First-principles data

r2SCAN, of the electrons alone run on NbS2Cl2 in C2/m finished: birefringence = 0.417, index of refraction (n) = 2.268
r2SCAN+rVV10 run on Au2CuK3As2 in C2/m finished: calculated E_P at the smallest direct gap = 1.53 eV
r2SCAN+rVV10 run on Cs2NiCl6 in Fm-3m finished: pressure coefficient of the mean refractive index = 90.87 10⁻³ per GPa, max. stress optical coefficient (SOC) = 63.49 per TPa, maximum M_2 (longitudinal acoustic mode) = 245.61 10⁻¹⁵ s³/kg, maximum Brillouin figure of merit n⁷p²/(ρv) = 1424 10⁻⁹ m² s/kg
r2SCAN, at 300 K with vibrations run on ZnAl2S4 in I-42m finished: equilibrium volume at 300 K (r2SCAN + phonons) = 20.88 A^3/atom [experiment: ZnAl2S4 (Fd-3m): volume = 17.88 Å³/atom (diffraction)]